Simulation summary

When WRuIrCo (Pmmm) (uniaxial [100] strain of +1.5%) is calculated with PBEsol, the longest distance from Ir to its first shell of neighbours is 2.674 Å and the mean transverse strain is -0.486 %. When HfTi$_2$VS$_8$ (P2/m) is calculated with PBEsol, the density of states within about 0.4 eV of the Fermi level is 0.341 states/eV per atom, the spin polarisation near the Fermi level is 41.85 % and the largest spin moment on one atom is 0.711 μB. When Y3Co2Ge2 (Pbcm) is calculated with PBE, the lattice constant a is 5.575 Å, the lattice constant b is 7.689 Å and the lattice constant c is 12.75 Å. We ran GW (G0W0 from PBE) on layered hexagonal aluminium nitride and found that its theoretical smallest direct gap is 4.741 eV. In the lab, AlN (F-43m) shows a smallest direct gap of 5.93 eV (film, spectroscopic ellipsometry). We ran PBEsol on a sheet of BiInTe3 and found that its mean distance to the nearest neighbour is 2.854 Å, its height between the outermost atoms is 4.390 Å, its lattice constant a is 4.260 Å, its lattice constant b is 23.87 Å and its mean distance from the In site to its first shell of neighbours is 2.884 Å. When a sheet of C (-2% uniaxial strain in its plane, at right angles to a shortest lattice vector) is calculated with LCBOP (force field), the lowest optical phonon at the zone centre (negative if imaginary) is 814.5 cm⁻¹. We ran PBE+D3(BJ) on InGaPAs (Pmm2) ((100) in-plane biaxial strain of +0.5%) and found that its theoretical smallest direct gap is 0.258 eV. When sulvanite-type copper tantalum selenide (uniaxially strained by +2.4% along [111], zero transverse strain) is calculated with PBEsol, the theoretical smallest direct gap is 1.965 eV. When Sr2ZrSnO6 (I4/m) (+0.8% uniaxial strain along [001]) is calculated with PBEsol, the static dielectric constant is 26. We ran optB88-vdW on Sc$_3$InN$_4$ (Pmmm) and found that its theoretical band gap is 0.7 eV. We ran PBEsol on barium aluminum niobate (Fm$\bar{3}$m) and found that its static dielectric constant is 26. When Y$_2$Sc$_2$InN$_5$ (R3m) (uniaxial [0001] strain of -0.75%) is calculated with PBEsol, the volume is 13 Å³ per atom. We ran MEAM (force field) on MoPt$_2$ (Immm) ((001) in-plane biaxial strain of +1.2%) and found that its volume is 15 Å³ per atom. As measured, unstrained MoPt2 (Immm) has a volume of 14.77 Å³/atom (diffraction). We ran BLYP on Zn2PCl (P-4m2) and found that its lowest optical phonon at the zone centre (negative if imaginary) is -120.5 cm⁻¹. We ran PBE on VMo$_2$CrN$_4$ (P$\bar{6}$m2) (+1.8% shear deformation between [11$\bar{2}$0] and [0001]) and found that its density of states within about 0.2 eV of the Fermi level is 0.467 states/eV per atom. When Mo3Cr3Si2 (R32) (+3% uniaxial strain along [0001]) is calculated with r2SCAN, the volume is 13 Å³ per atom. We ran PBE on CuGaPCl (R3m) (+4.5% uniaxial strain along [0001], other dimensions held) and found that its theoretical smallest direct gap is 1.125 eV. We ran GFN1-xTB (tight binding) on Ge3Sn (P-4m2) and found that its shear modulus (Hill average) is 21.49 GPa, its Young's modulus (Hill average) is 58.24 GPa, its elastic constant C11 is 91.74 GPa, its elastic constant C12 is 55.93 GPa, its elastic constant C13 is 54.71 GPa and its elastic constant C33 is 89.46 GPa. We ran PBE on CoNiAl$_2$ (Cmmm) ((001) in-plane biaxial strain of -0.5%) and found that its density of states within about 0.2 eV of the Fermi level is 0.684 states/eV per atom, its energy relative to the unstrained cell is 0.561 meV/atom and its mean in-plane stress, positive in tension is -1.010 GPa. We ran vdW-DF-C09 on AgHV$_2$O$_6$ (R3) and found that its volume is 11 Å³ per atom. When Ba$_3$HfTi$_2$O$_9$ (P4mm) ((001) in-plane biaxial strain of -3.6%) is calculated with PBE, the strain normal to the (001) plane is 10.26 %. We ran LDA on zinc-blende GaAs (F-43m) (+1.6% uniaxial strain along [110]) and found that its lowest optical phonon at the zone centre (negative if imaginary) is 266.7 cm⁻¹. We ran r2SCAN on rock salt titanium(III) nitride (Fm$\bar{3}$m) (uniaxial [001] strain of +1.6%) and found that its density of states within about 0.2 eV of the Fermi level is 0.404 states/eV per atom and its mean Fermi velocity is 7.332 10⁵ m/s. We ran SevenNet-l3i5 (machine-learned potential) on marcasite-type ruthenium diarsenide (Pnnm) (uniaxially strained by +1.5% along [010], zero transverse strain) and found that its lowest optical phonon at the zone centre (negative if imaginary) is 85.80 cm⁻¹. We ran PBEsol+D3(BJ) on Cs$_2$AuPCl$_6$ (P4/mmm) (remark: doubtful: the k-mesh, or the interpolation on it, may be too coarse) and found that its density of states within about 0.2 eV of the Fermi level is 0.132 states/eV per atom. When Hf$_4$ZnSn (C2/m) ((001) in-plane biaxial strain of -1.5%) is calculated with PET-OMat-S (machine-learned potential), the volume is 21 Å³ per atom. When In$_5$PAs$_3$Sb (Cm) is calculated with PBE+D3(BJ), the volume is 29 Å³ per atom. When Zn$_2$SeTe (P3m1) is calculated with Stillinger-Weber (force field), the volume is 26 Å³ per atom. We ran r2SCAN0 on ScAlN2 (P4/mmm) (+2% biaxial strain in the (001) plane) and found that its theoretical band gap is 3.0 eV. When open-framework elemental silicon (Si24) (Cmcm) is calculated with HSE06@PBE, the theoretical band gap is 1.1 eV. In the lab, it shows a band gap of 1.3 eV (open-framework Si24, quasidirect). When Co (Im-3m) is calculated with r2SCAN, the net magnetic moment is 1.9 μB per atom. When it is measured, the saturation moment per atom is 1.41 μB (bcc). When In$_3$ScAl$_2$N$_6$ (P31m) is calculated with PBEsol, the hole mass (harmonic mean over directions) is 0.564 m_e.